Calculated properties

Nb10Ga3Sn3 (P1), neutral Nb vacancy (next to 1 Ga, 2 Nb and 3 Sn), 32-atom cell, from the pure elements / GGA-PBEsol / E_form 1.95 eV
As2SSe2 (R-3m, rhombohedral) / rev-vdW-DF2 / compression modulus 41 GPa
Pd4AuZn5 (P4/mmm), (110) surface, 8.1 Å film / r²SCAN / specific surface energy 1.40 J/m2
LaO6PbSb (P312, trigonal), neutral interstitial H, 27-atom supercell, referenced to the pure elements / r²SCAN / E_form 0.05 eV
Co3FeMg2 (R-3m, rhombohedral), Ga dopant on a Co site, 1 in every 12 substituted / LDA (remark: doubtful: it includes the strain energy of another functional's geometry) / substitution energy E_sub -0.78 eV
PtSSb (P2_13, cubic), Br dopant on a S site, 1 in every 8 substituted / GGA-PBEsol / DOS within ~0.4 eV of EF 0.404 states/eV per atom
AlNa2ScTe4 (P2/m, monoclinic) / GGA-PBEsol / volume 27.5 Å^3/atom
Cu2LaSb2Sr (P-3m1, trigonal), K dopant on a La site, 1 in every 4 substituted / BLYP (remark: doubtful: it includes the strain energy of another functional's geometry) / substitution energy E_sub 1.24 eV
Si6TiV2 (C222, orthorhombic) / LDA (remark: doubtful: it includes the strain energy of another functional's geometry) / E_f -0.59 eV/atom
Mo4S5Se2Te, Sb dopant on a Se site (site 2 of 2) in a sheet, 1 in every 8 substituted / r²SCAN+rVV10 / computed largest energy gap near the Fermi level 1.242 eV / computed energy gap between occupied and unoccupied states 0.271 eV
F4KMn (P2_1/c, monoclinic), neutral interstitial O, 24-atom supercell / r²SCAN+rVV10 / net spin magnetisation per cell 16 Bohr magnetons / maximum local spin moment 3.417 Bohr magnetons
S8Si3Zr (P-3m1, trigonal) / HSE06+D3(BJ) / computed electronic band gap 1.09 eV
As2PTe3Y6 (P-1, triclinic), neutral P-on-As antisite defect, 36-atom supercell, referenced to the pure elements / PET-MAD-S 1.6 (machine-learned potential) / E_form -0.20 eV
CaO2 (C2/c, monoclinic), (010) surface plane, 7.1 Å thick layer / WC / electron affinity (EA) 1.33 eV
CaCo4In6 (I-42m, tetragonal) / GGA-PBEsol / E_f -0.08 eV/atom
AsCSb2Zr4 (P-3m1, trigonal), (11-20) surface plane, 7.2 Å thick layer / HSE (remark: doubtful: it includes the strain energy of another functional's geometry) / specific surface energy 1.47 J/m2
BaNi4O8 (R-3m, rhombohedral), S dopant on a Ni site (site 1 of 2), 1 in every 8 substituted / GGA-PBEsol / lattice constant a 5.659 Å / unit-cell parameter c 18.16 Å / doped-site bond distance d_avg, averaged over the 6 nearest neighbours 1.695 Å / ΔV/V (per-atom volumes) -2.126 %
Nb3IrPt2 (P4/mmm) / HSE / computed electronic band gap 0.00 eV
AlIn2Ir4Sn3 (P2/m, monoclinic) / HSE / computed electronic band gap 0.00 eV
Y3IrPdAgIn3 (P3), Mg substituting for In, 1 in 9 / r²SCAN / lattice constant a 7.772 Å / unit-cell parameter c 3.791 Å / doped-site bond distance d_avg, averaged over the 4 nearest neighbours 2.829 Å / ΔV/V (per-atom volumes) -0.071 %
2H beta-CCuNS, I dopant on a S site, 1 in every 8 substituted / OFR2 / computed largest energy gap near the Fermi level 1.665 eV / computed energy gap between occupied and unoccupied states 0.335 eV [experiment: undoped CCuNS (P63mc): band gap = 3.6 eV]
As4GaIn4P (Cm, monoclinic) / PBEsol+D3 (remark: doubtful: it includes the strain energy of another functional's geometry) / E_f -0.22 eV/atom
As2CoCr (Pmn2_1, orthorhombic), (100) surface plane, 10.4 Å thick layer / HSE (remark: doubtful) / vacuum work function 4.74 eV
InNSc2 (Cmcm, orthorhombic), (001) surface plane, 11.2 Å thick layer / r²SCAN+D3(BJ)-ATM / DOS within ~0.2 eV of EF 0.548 states/eV per atom
HfSe8Ti2V (P2/m, monoclinic) / BEEF-vdW (remark: doubtful: it includes the strain energy of another functional's geometry) / E_f -1.01 eV/atom
wolframite-type ScNbO4 (P2/c), Ag substituting for Sc, 1 in 4 / HSE / computed largest energy gap near the Fermi level 2.493 eV / computed energy gap between occupied and unoccupied states 1.601 eV / net spin magnetisation per cell 2 Bohr magnetons / maximum local spin moment 0.868 Bohr magnetons [experiment: ScNbO4 (P2/c): optical gap = 4.8 eV (from a fit with excitons, not a Tauc plot, at room temperature, by diffuse reflectance, on a powder)]
Ba2O3Sr (Immm, orthorhombic) / GGA-PBEsol / compression modulus 81 GPa
In2Mg5Rh (Amm2, orthorhombic) / AM05 / volume 19.3 Å^3/atom
CaIr4Si4Zr (P4/mmm, tetragonal), Bi dopant on a Si site (site 2 of 2), 1 in every 16 substituted / HSE (remark: doubtful: it includes the strain energy of another functional's geometry) / substitution energy E_sub 3.01 eV
Hg2InRbTe4 (I222, orthorhombic) / HSE / computed minimum direct band gap 2.143 eV
Mo3Ti (Cmmm, orthorhombic), (010) surface plane, 9.0 Å thick layer / HSE / vacuum work function 4.65 eV
Co2Ni3Pt (Amm2, orthorhombic), neutral Pt vacancy, 36-atom supercell / GGA-PBEsol / DOS within ~0.4 eV of EF 1.241 states/eV per atom / degree of spin polarisation around EF -65.51 % / net spin magnetisation per cell 34.88 Bohr magnetons / maximum local spin moment 1.830 Bohr magnetons